Calculated properties

Crystal	Symmetry	System	Functional	Atomic volume [Å³ per atom]	measured
B2 CuSc	Pm-3m	-	PET-OMAD-S (machine-learned potential)	16.5	volume = 17.26 Å³/atom (diffraction)
ZnCs2F5	P4/mmm	+1% equibiaxial strain in (001)	r2SCAN+SOC	21.6	-
AlInZnS4	I-4	-	PET-OMAD-S (machine-learned potential)	21.7	-
beta-trisilicon tetranitride	-	under uniaxial strain of -0.75% in the [11-20] direction	MACE-MPA-0 (machine-learned potential)	10.5	unstrained Si3N4 (P63/m): volume = 10.40 Å³/atom (295 K, diffraction)
cubic tetranickel nitride	-	-	PET-OMat-S (machine-learned potential)	10.3	-
ZnMo	P2_1/m	-	PET-MAD-S 1.6 (machine-learned potential)	14.7	-
Bi2Ba2O5	P2_1/c	-	HSE	19.1	-
Zr3C2Si	P6_3/mmc	-	WC	14.9	-